Formula & Symmetry & Case & measured & Method & Remark & Result \\
\hline
Ba$_{6}$TiO$_{8}$ & Fm$\bar{3}$m, No. 225 & - & - & DFT (PBEsol) & - & E$_{f}$ -2.8 eV/atom \\
Ta$_{2}$Nb$_{2}$CN & P3m1, No. 156 & biaxially strained by +1% in the (0001) plane & - & r2SCAN meta-GGA & - & (0001) out-of-plane strain -0.727 % \\
Tl$_{2}$MoO$_{2}$S$_{2}$ & C2/c, No. 15 & - & - & HSE12s & - & volume per atom 26 Å3/atom \\
LiZn2ScO4 & I-42m & - & - & DFT (PBEsol) & without LO-TO splitting & highest phonon wavenumber at q = 0 (without LO–TO splitting) 609 cm-1 \\
CaLaNiCu & Amm2 & -4.5% uniaxial strain along [001], other dimensions held & - & DFT (PBEsol) & - & lowest Γ-point phonon frequency excluding acoustic modes (imaginary reported as negative) 88.41 cm-1 \\
Mn2YGe2 & No. 139 & - & ordered moment 2.23 μB (for Mn, 2 K, neutron powder diffraction) & r2SCAN meta-GGA & - & DOS near E$_{F}$ (about ±0.2 eV) 0.518 states/eV per atom; spin polarisation in the vicinity of the Fermi level -42.83 %; maximum local spin moment 3.787 Bohr magnetons \\
Na$_{2}$ThAs$_{2}$ & P$\bar{3}$m1, No. 164 & (11$\bar{2}$0)-plane biaxial strain: +2.4%, cell clamped out of plane & - & HSE06 hybrid DFT & - & calculated electronic band gap 1.7 eV \\
TaPd$_{2}$ & Cmcm, No. 63 & - & - & SOGGA & - & DOS near E$_{F}$ (about ±0.4 eV) 0.591 states/eV per atom; arithmetic mean of the Voigt and Reuss shear moduli 63.89 GPa; Young's modulus (Voigt–Reuss–Hill average) 175.5 GPa; highest phonon frequency at q = 0 for the cell used in the calculation 219.6 cm-1; VRH Poisson's ratio 0.374; longitudinal wave velocity of the polycrystalline aggregate 4.723 km s⁻¹ \\